With r2SCAN, we obtain for rhombohedral NbMoN2 [No. 166] (P = 3 GPa) a length of lattice vector a of 3.128 angstrom, a lattice parameter c of 14.65 angstrom, a theoretical density of 8.701 g/cm³, a mean NN distance of 2.178 angstrom, a minimum first-shell distance around Mo of 2.183 angstrom and a distance from Mo to its farthest first-shell neighbor of 2.183 angstrom.
With HSE06, we obtain for rhombohedral Cu3NbSe3Te [No. 160] a length of lattice vector a of 8.291 angstrom, a lattice parameter c of 9.833 angstrom, a theoretical density of 5.514 g/cm³ and a mean NN distance of 2.460 angstrom.
With r2SCAN, we obtain for tetragonal VAu5Ag2 [No. 139] a length of lattice vector a of 4.126 angstrom, a lattice parameter c of 16.14 angstrom, a theoretical density of 15.13 g/cm³ and a mean NN distance of 2.865 angstrom.
Calculations on orthorhombic ZrV2C [No. 63] ((010) plane strained biaxially by +1.2%) with r2SCAN yield a length of lattice vector a of 3.213 angstrom, a cell parameter along the b axis of 9.167 angstrom, a lattice parameter c of 7.089 angstrom, a theoretical density of 6.524 g/cm³, a mean NN distance of 2.297 angstrom and a minimum first-shell distance around C of 2.210 angstrom.
With r²SCAN+D3(BJ), we obtain for hexagonal Sb2Si3S9 [No. 176] a length of lattice vector a of 8.409 angstrom, a lattice parameter c of 11.68 angstrom, a theoretical density of 2.862 g/cm³, a mean NN distance of 2.167 angstrom, a minimum first-shell distance around Sb of 2.483 angstrom and a distance from Sb to its farthest first-shell neighbor of 2.483 angstrom.
With r2SCAN, we obtain for tetragonal Y5Cu4Ga [No. 123] (under uniaxial strain of -2.4% in the [001] direction) a length of lattice vector a of 3.506 angstrom, a lattice parameter c of 17.04 angstrom, a theoretical density of 6.092 g/cm³, a mean NN distance of 2.997 angstrom, a minimum first-shell distance around Cu of 2.984 angstrom and a distance from Cu to its farthest first-shell neighbor of 3.015 angstrom.
Calculations on tetragonal Ti4FeRh [No. 123] with r2SCAN yield a length of lattice vector a of 3.017 angstrom, a lattice parameter c of 9.671 angstrom, a theoretical density of 6.608 g/cm³, a mean NN distance of 2.619 angstrom, a minimum first-shell distance around Rh of 2.662 angstrom and a distance from Rh to its farthest first-shell neighbor of 2.662 angstrom.
Calculations on trigonal Nb2WSi3C6 [No. 156] with r2SCAN yield a length of lattice vector a of 3.190 angstrom, a lattice parameter c of 16.43 angstrom, a theoretical density of 6.034 g/cm³, a mean NN distance of 1.946 angstrom, a minimum first-shell distance around C of 1.892 angstrom and a distance from C to its farthest first-shell neighbor of 2.162 angstrom.
With r2SCAN, we obtain for AuPbBi [P3m1] (+2% biaxial strain in the (0001) plane) a length of lattice vector a of 4.571 angstrom, a lattice parameter c of 4.973 angstrom, a theoretical density of 11.31 g/cm³, a mean NN distance of 2.878 angstrom, a minimum first-shell distance around Au of 2.836 angstrom and a distance from Au to its farthest first-shell neighbor of 2.960 angstrom.
When Ni2Si (Pnma) is measured, a = 5.001, b = 3.727, c = 7.054 Å (powder, Guinier X-ray diffraction, on the paper's own axes). When unstrained Ni2Si (Pnma) is measured, the density is 7.21 g/cm³ (290 K). Calculations on Ni2Si [Pnma] (-2.25% biaxial strain in the (100) plane) with r2SCAN yield a length of lattice vector a of 5.120 angstrom, a cell parameter along the b axis of 3.611 angstrom, a lattice parameter c of 6.848 angstrom, a theoretical density of 7.631 g/cm³, a mean NN distance of 2.261 angstrom and a minimum first-shell distance around Si of 2.232 angstrom.
With r²SCAN+D3(BJ), we obtain for monoclinic Mo2Re2S5TeSe2 [No. 6] (under uniaxial strain of +1% in the [100] direction) a length of lattice vector a of 5.643 angstrom, a cell parameter along the b axis of 3.210 angstrom, a lattice parameter c of 12.86 angstrom, a theoretical density of 7.203 g/cm³, a mean NN distance of 2.424 angstrom and a minimum first-shell distance around Mo of 2.384 angstrom.
Calculations on TaRu8 [I4/mmm] with r2SCAN yield a length of lattice vector a of 8.154 angstrom, a lattice parameter c of 3.815 angstrom, a theoretical density of 12.96 g/cm³ and a mean NN distance of 2.645 angstrom.